DFT results

Nb2Ta4Mo3 [P-3m1], on the lattice of Nb2W4Mo3
functional: MS-B86bl
electronic density of states near the Fermi level (within about 0.2 eV): 0.838 states/eV per atom

Zr3SnSe6Te2 [P1], at 1 GPa
functional: r2SCAN+D3(BJ)
length of lattice vector a: 6.672 Å
lattice parameter b: 7.699 Å
lattice parameter c: 7.707 Å
mass per unit volume: 5.731 g/cm³
average nearest-neighbour interatomic distance: 2.692 Å
shortest center-to-vertex distance in the Se coordination polyhedron: 2.617 Å

Fe7Co3PdNi3 [P4mm]
functional: DFT-r2SCAN
remark: doubtful: it relaxed to a cell whose proportions differ from the given one's by over 8%
electronic density of states near the Fermi level (within about 0.4 eV): 0.690 states/eV per atom
spin polarization around the Fermi energy: -62.33 %
maximum atom-resolved spin moment: 3.212 μB

ScAuPd4 [F-43m], same cell size and shape as ErAuPd4
functional: DFT-PBEsol
remark: doubtful
electronic density of states near the Fermi level (within about 0.2 eV): 0.647 states/eV per atom

NbCo2 [P63/mmc], +1.6% biaxial strain in (0001), no Poisson relaxation
functional: PET-OMat-S (machine-learned potential)
strain energy per atom: 9.265 meV per atom
mean in-plane stress σ∥ (positive = tensile): 7.057 GPa

TaSe2 [Fmm2]
functional: rVV10
electronic density of states near the Fermi level (within about 0.2 eV): 0.853 states/eV per atom
average vF: 2.497 10⁵ m/s

GaAl5P6 [P31m], -0.5% strain applied along the [11-20] axis
functional: DFT-PBEsol
low-frequency dielectric constant: 10.9

C14 TiCr2 [P63/mmc], at 3 GPa
functional: DFT-HSE06
atomic volume: 12.8 Å^3/atom
expt.: TiCr2 (P63/mmc) at ambient pressure: volume = 14.05 Å³/atom (diffraction)

cubic perovskite FeBiO3
functional: DFT-HSE06
remark: not the ground state
calculated Eg: 1.56 eV

BaSn2Te3 [P-3m1], P-3m1 ordering, 17% unlike pairs
functional: r2SCAN0
remark: doubtful: it includes the strain energy of another functional's geometry
total energy minus that of the P-3m1 configuration in which 33% of pairs are unlike: -12.36 meV per atom

TiNbSn2As2 [P4mm]
functional: DFT (LDA)
atomic volume: 19.1 Å^3/atom

Sc5Ga3N8 [Cmmm]
functional: DFT-PBEsol
electron effective mass m*: 0.24 mₑ